Computed values

1. Sc2Rh4CdAl (space group P4/mmm): DFT-r2SCAN density 8.568 g/cc, ⟨dNN⟩ 2.697 Å, a 4.426 Å, lattice parameter c 6.340 Å, Cd-site bond length averaged over the 14 nearest neighbours 2.933 Å
2. NbSe (niobium monoselenide) (space group P-6m2): DFT-r2SCAN density 8.000 g/cc, ⟨dNN⟩ 2.640 Å, a 3.442 Å, lattice parameter c 3.478 Å, Se-site bond length averaged over the 6 nearest neighbours 2.640 Å
3. Au2AgCu2In2 (space group C2/m): DFT-r2SCAN density 11.88 g/cc, ⟨dNN⟩ 2.676 Å, a 9.065 Å, unit cell dimension b 4.221 Å, lattice parameter c 6.360 Å, β (conventional cell) 99.59 °
4. Hf4Ni4BiSb3 (space group Pmm2): r²SCAN+D3(BJ) density 10.14 g/cc, ⟨dNN⟩ 2.563 Å
5. Hf3Pt (space group Pm-3n): DFT-r2SCAN density 15.59 g/cc, ⟨dNN⟩ 2.769 Å, a 5.379 Å, Hf-site bond length averaged over the 14 nearest neighbours 3.126 Å
6. SiS2 (silicon disulfide) (space group Pa-3): r²SCAN+D3(BJ) density 3.323 g/cc, ⟨dNN⟩ 2.327 Å, a 5.691 Å, shortest Si–X distance (X any atom) 2.327 Å [measured: SiS2 (Ibam): density = 2020 kg/m³ (298 K)]
7. Co3RuAl2 (space group Cm): DFT-PBEsol density 7.836 g/cc, ⟨dNN⟩ 2.446 Å, a 10.58 Å, unit cell dimension b 2.648 Å, lattice parameter c 5.131 Å, β (conventional cell) 101.9 °
8. Mg2AlSi2 (space group Immm): DFT-r2SCAN density 2.438 g/cc, ⟨dNN⟩ 2.575 Å, a 3.958 Å, unit cell dimension b 5.546 Å, lattice parameter c 8.178 Å, Mg-site bond length averaged over the 15 nearest neighbours 3.149 Å
9. MoRu4Al3 (space group Cmmm), Cmmm configuration, 42% heteroatomic pairs: DFT-r2SCAN density 8.831 g/cc, ⟨dNN⟩ 2.592 Å, a 6.015 Å, unit cell dimension b 12.06 Å, lattice parameter c 6.024 Å
10. Be3CdCu3S7 (space group R3m): DFT-r2SCAN density 3.869 g/cc, ⟨dNN⟩ 2.187 Å, a 3.588 Å, lattice parameter c 64.06 Å, Cu-site bond length averaged over the 4 nearest neighbours 2.240 Å
11. demicheleite-(I) (bismuth sulfoiodide) (space group Pnma): r²SCAN+D3(BJ) density 6.551 g/cc, ⟨dNN⟩ 2.799 Å, a 8.601 Å, unit cell dimension b 4.173 Å, lattice parameter c 10.39 Å, I-site bond length averaged over the 2 nearest neighbours 3.208 Å [measured: density = 6.75 g/cm³ (paraelectric phase I, X-ray density), a = 8.46, b = 4.14, c = 10.15 Å (diffraction, on the paper's own axes)]
12. TlAu2Sb (space group P4/mmm): DFT-PBEsol density 12.91 g/cc, ⟨dNN⟩ 2.844 Å, a 4.021 Å, lattice parameter c 5.727 Å, Tl-site bond length averaged over the 6 nearest neighbours 2.850 Å
13. VTi3Te8 (space group R-3m): rev-vdW-DF2 density 6.233 g/cc, ⟨dNN⟩ 2.743 Å, a 7.378 Å, lattice parameter c 20.60 Å, Ti-site bond length averaged over the 6 nearest neighbours 2.761 Å
14. Ag2ZnSnS4 (space group Ama2): DFT-PBEsol density 4.906 g/cc, ⟨dNN⟩ 2.383 Å, a 8.019 Å, unit cell dimension b 8.083 Å, lattice parameter c 11.03 Å [measured: Ag2ZnSnS4 (pirquitasite, I-4): density = 4.822 g/cm³ (X-ray density, natural mineral)]
15. CuIr7 (space group Fm-3m): DFT-PBEsol density 21.16 g/cc, ⟨dNN⟩ 2.694 Å, a 7.619 Å, Cu-site bond length averaged over the 12 nearest neighbours 2.694 Å
16. C16H11ISe (space group P1): HSE06+D3 density 1.930 g/cc, ⟨dNN⟩ 1.208 Å, a 4.135 Å, unit cell dimension b 7.639 Å, lattice parameter c 11.34 Å, Se-site bond distance averaged over the first neighbor shell 1.787 Å
17. La4SbS7 (space group P-4m2): DFT-r2SCAN density 5.240 g/cc, ⟨dNN⟩ 2.919 Å, a 4.085 Å, lattice parameter c 17.12 Å, Sb-site bond length averaged over the 8 nearest neighbours 3.124 Å
18. Ni5AgCu4In2 (space group Cm): DFT-r2SCAN density 9.524 g/cc, ⟨dNN⟩ 2.537 Å, a 13.96 Å, unit cell dimension b 4.263 Å, lattice parameter c 5.669 Å, β (conventional cell) 113.8 °
19. LuI3 (space group P63/m): r²SCAN+D3(BJ) density 5.370 g/cc, ⟨dNN⟩ 3.006 Å, a 10.04 Å, lattice parameter c 3.940 Å, I-site bond length averaged over the 2 nearest neighbours 3.006 Å [measured: LuI3 (R-3): density = 5.68 g/cm³]
20. SrBaBi (space group I4/mmm): DFT-r2SCAN density 5.792 g/cc, ⟨dNN⟩ 3.467 Å, a 5.154 Å, lattice parameter c 18.73 Å, Bi-site bond length averaged over the 9 nearest neighbours 3.660 Å
21. InMnGaCl6 (space group P312), AFM stacking of FM (0001) layers: DFT-PBEsol density 3.153 g/cc, ⟨dNN⟩ 2.476 Å
22. MoGa (space group Pm-3m): DFT-r2SCAN density 9.238 g/cc, ⟨dNN⟩ 2.684 Å, a 3.100 Å, shortest Mo–X distance (X any atom) 2.684 Å
23. Ta5VIrSb (space group Pmm2): DFT-r2SCAN density 15.34 g/cc, ⟨dNN⟩ 2.610 Å, a 5.166 Å, unit cell dimension b 5.194 Å, lattice parameter c 5.122 Å, Ir-site bond length averaged over the 12 nearest neighbours 2.875 Å
24. C15 TaCo2: DFT-r2SCAN density 12.88 g/cc, ⟨dNN⟩ 2.525 Å, a 6.754 Å, Co-site bond length averaged over the 6 nearest neighbours 2.388 Å [measured: a = 6.72 Å (β, C15 Cu2Mg type, high-temperature phase); TaCo2 (α, MgZn2 type, P63/mmc): density = 12.73 g/cm³ (X-ray density, X-ray diffraction)]